* InGaAlP3 (C2), point defect Ge(Ga) (site 1 of 2), 1 of 6 replaced: r²SCAN computed maximum bandgap in the neighbourhood of the Fermi energy 1.345 eV, computed energy of the lowest unoccupied state relative to the highest occupied state 0.000 eV
* SnO2 (tin(IV) oxide) (I-4), (100) face, 10.0 Å thin film: DFT-LDA electron affinity χ 6.53 eV; vs measured: SnO2 (P42/mnm): electron affinity = 4.8 eV
* NbSSe (Pm): PBE+D3(BJ) (remark: doubtful) density of states N(E) averaged over approximately EF ± 0.4 eV 0.661 states/eV per atom
* orthorhombic germanium(II) selenide, isolated sheet, number of layers: 1: HSE06@PBE electron affinity χ 3.17 eV; vs measured: GeSe (Pnma): electron affinity = 4.27 eV (ionisation energy less the band gap)
* Cs2MnHgF6 (Fm-3m): GGA-PBEsol ΔEf -2.39 eV/atom
* ordered PbZr0.5Ti0.5O3 (Pmm2), point defect Ta(Zr), 1 of 4 replaced: PBE0 computed energy of the lowest unoccupied state relative to the highest occupied state 0.000 eV
* TiPt3SSe7 (Pm): PBE+D3(BJ) (remark: doubtful: it relaxed to a cell whose proportions differ from the given one's by over 8%) density of states N(E) averaged over approximately EF ± 0.4 eV 0.229 states/eV per atom
* LiPd2Sn (Fm-3m), (110) surface, 8.9 Å film: r²SCAN mean NN distance 2.650 Å, vertical distance between the film's topmost and bottommost nuclei 7.119 Å, shortest nearest-neighbor distance 2.565 Å
* RuCoGa2(110) slab (P4/mmm), 6.2 Å thin film: GGA-PBE (remark: doubtful: it includes the strain energy of another functional's geometry) specific surface energy 1.46 J/m^2
* In5AlP6 (P-4m2), point defect V(In)^{×} (site 3 of 3), 24 atoms per supercell: GGA-PBE mean radial shift ⟨Δr⟩ of the defect's first neighbours (negative if inward) -0.108 Å, largest host-atom relaxation distance 0.111 Å
* YNbO4 (yttrium orthoniobate) (P2_1): GW (G0W0@PBE) computed Eg 4.00 eV; vs measured: YNbO4 (C2/c): band gap = 4.1 eV
* Ca3MgSe4 (Pm-3m): r²SCAN density ρ 3.829 g cm⁻³, mean NN distance 2.922 Å, cell parameter a 5.845 Å, mean separation ⟨d⟩ between magnesium and its 6 closest neighbors 2.922 Å, mean separation ⟨d⟩ between calcium and its 6 closest neighbors 2.922 Å